Computed values

Formula & Symmetry & Case & Method & Remark & Result & expt. \\
\hline
tetragonal ZrVCoSi2 & I-4m2, #119 & - & r2SCAN & - & volume 14.7 Å³ per atom & - \\
ilmenite magnesium titanium trioxide & - & - & r2SCAN & - & calculated smallest direct gap 4.074 eV & band gap 3.7 eV (298 K) \\
monoclinic Rb5TlC2O6F2 & Pm, #6 & - & PBEsol & - & volume 18.5 Å³ per atom & - \\
rhombohedral Pt (platinum) & R-3m, #166 & - & LDA & - & density of states within about 0.2 eV of the Fermi level 1.857 states/eV per atom; mean Fermi velocity 3.492 10⁵ m/s; Drude plasma energy (mean over directions) 7.378 eV; Drude plasma energy (in the basal plane) 7.847 eV; Drude plasma energy (along c) 6.338 eV; resistivity times mean free path, ρλ (mean over directions) 4.303 10⁻¹⁶ Ω m² & Pt (Fm-3m): plasma energy 6.6 eV (300 K, infrared Drude fit), plasma energy 5.1 eV; Pt (fcc, Fm-3m): plasma energy 5.15 eV (optical) \\
KLi2SbSe4 & I-42m & - & PBEsol & doubtful & mean electronic relative permittivity 5.801; long-wavelength refractive index (mean over directions) 2.409 & - \\
tetragonal ordered Ba0.75Ca0.25S & P4/mmm, #123 & - & r2SCAN+D3(BJ) & doubtful & hole mass (harmonic mean over directions) 0.632 m_e & - \\
cubic Sr3InO & Pm-3m, #221 & (001)-plane biaxial strain: -1% & revTPSS & - & density of states within about 0.2 eV of the Fermi level 0.920 states/eV per atom; energy relative to the unstrained cell 0.646 meV/atom; mean in-plane stress, positive in tension -0.396 GPa & - \\
cubic caesium silver bismuth chloride & - & (001)-plane biaxial strain: -2.4% & HSE06 & - & calculated band gap 2.62 eV & unstrained Cs2AgBiCl6 (cubic double perovskite, Fm-3m): band gap 2.77 eV (powder, optical absorption) \\
tetragonal CaAg2Ge2 & I4/mmm, #139 & ε_[110] = +2%, uniaxial & HSE06 & - & density of states within about 0.2 eV of the Fermi level 0.263 states/eV per atom; energy relative to the unstrained cell 1.296 meV/atom; uniaxial stress, positive in tension 1.195 GPa & - \\
rhombohedral K2ScInCl6 & R-3, #148 & - & LDA & - & formation energy -1.97 eV per atom & - \\
Ba6SnS8 & Fm-3m & - & SCAN & - & hole mass (harmonic mean over directions) 0.870 m_e & - \\
monoclinic RbNaMgO2 & C2/c, #15 & (001)-plane biaxial strain: -1.5% & r2SCAN & - & static dielectric constant 10.0 & - \\
orthorhombic Nb2W2C3 & Imm2, #44 & - & LDA & doubtful: it includes the strain energy of another functional's geometry & formation energy -0.28 eV per atom & - \\
orthorhombic Sc3SiTeSe & Imm2, #44 & - & PBEsol & doubtful: it relaxed to a cell whose proportions differ from the given one's by over 8% & density of states within about 0.4 eV of the Fermi level 0.376 states/eV per atom; highest zone-centre vibration of the computed cell 348.8 cm⁻¹; energy of mixing from Sc3SiSe2 and Sc3SiTe2 in the Immm structure 20.64 meV/atom & - \\
AgAuTlBiCl6 & R3 & - & SG4 & - & mean electron effective mass 0.80 electron masses & - \\
trigonal LiNi2Au9 & P-3m1, #164 & - & r2SCAN & - & lowest optical phonon at the zone centre (negative if imaginary) 35.67 cm⁻¹ & - \\